Task: estimate the PET-MAD-S 1.6 (machine-learned potential) result for B$_2$Al$_5$P$_2$As$_5$ [R3m].
Answer: E$_f$ -0.34 eV atom⁻¹

Task: estimate the PBE result for CrVO4-type VPO$_4$ [Cmcm] (remark: not the ground state).
Answer: E$_f$ -2.20 eV atom⁻¹

Q: What does r2SCAN+rVV10 give for WTe$_3$O$_{12}$ [Pmm2]?
A: The E$_f$ is -1.04 eV atom⁻¹.

Q: What does PET-OMat-S (machine-learned potential) give for SiGe$_5$Sb$_8$ [Pm]?
A: The E$_f$ is 0.27 eV atom⁻¹.

Task: estimate the rev-vdW-DF2 result for In$_3$SbTe$_6$ [R3m].
Answer: E$_f$ -0.21 eV atom⁻¹

Q: What does PBE give for Sc3Y2N5 [R-3m] (remark: doubtful: it includes the strain energy of another functional's geometry)?
A: The E$_f$ is -1.86 eV atom⁻¹.

Task: estimate the PBEsol result for MnPtGe [P6$_3$/mmc] (spins ferromagnetic) (remark: doubtful: it includes the strain energy of another functional's geometry).
Answer: E$_f$ -0.27 eV atom⁻¹

Q: What does PBE give for Zr18FeCo4Si4 [Pm]?
A: The E$_f$ is -0.42 eV atom⁻¹.

Q: What does PET-OMat-S (machine-learned potential) give for In$_8$Sb$_5$As$_3$ [Pm]?
A: The E$_f$ is -0.15 eV atom⁻¹.

Task: estimate the PBEsol result for CsTlPb2F6 [R3] (remark: doubtful: it includes the strain energy of another functional's geometry).
Answer: E$_f$ -2.29 eV atom⁻¹

Task: estimate the PBEsol result for NaRu$_3$Si$_2$ [P6/mmm].
Answer: E$_f$ -0.02 eV atom⁻¹

Q: What does PBEsol give for Te$_2$MoO$_9$ [Cmmm] (remark: doubtful)?
A: The E$_f$ is -1.11 eV atom⁻¹.

Q: What does LDA give for B1 GaSb (remark: doubtful: it includes the strain energy of another functional's geometry)?
A: The E$_f$ is 0.04 eV atom⁻¹.
When GaSb (F-43m) is measured, the formation enthalpy is -41.9 kJ/mol, or -0.217 eV per atom.

Q: What does SevenNet-l3i5 (machine-learned potential) give for Al$_2$ScLuO$_6$ [P3m1]?
A: The E$_f$ is -3.11 eV atom⁻¹.

Task: estimate the SevenNet-l3i5 (machine-learned potential) result for an ultrathin sheet of GaSbTe$_3$.
Answer: E$_f$ -0.15 eV atom⁻¹

Task: estimate the r2SCAN result for ilmenite-type MnTiO$_3$.
Answer: E$_f$ -2.88 eV atom⁻¹
In the lab, it shows a formation enthalpy of -1359 kJ/mol (298 K, Kubaschewski's thermochemical tables).

Q: What does r2SCAN give for Sr2ZrSnO6 [P4/mbm]?
A: The E$_f$ is -3.08 eV atom⁻¹.

Q: What does LAK give for HfTa2Si6 [C222] (remark: doubtful: it includes the strain energy of another functional's geometry)?
A: The E$_f$ is -0.36 eV atom⁻¹.

Q: What does LDA give for Ni$_2$Cu [I4/mmm] (remark: doubtful: it includes the strain energy of another functional's geometry)?
A: The E$_f$ is 0.59 eV atom⁻¹.

Q: What does PBEsol give for KLaHf2O6 [Amm2]?
A: The E$_f$ is -3.31 eV atom⁻¹.

Q: What does PBE give for Sm$_2$FeAl [Pbcm]?
A: The E$_f$ is -0.10 eV atom⁻¹.

Q: What does SCAN give for Mg$_3$Pb [P6$_3$/mmc] (remark: doubtful: it includes the strain energy of another functional's geometry)?
A: The E$_f$ is -0.12 eV atom⁻¹.

Task: estimate the PET-OMat-S (machine-learned potential) result for Pb$_5$C$_4$Ge [R3m] (remark: doubtful: it includes the strain energy of another functional's geometry).
Answer: E$_f$ 1.35 eV atom⁻¹

Task: estimate the PBEsol result for MgZnGe2O6 [Cm].
Answer: E$_f$ -1.77 eV atom⁻¹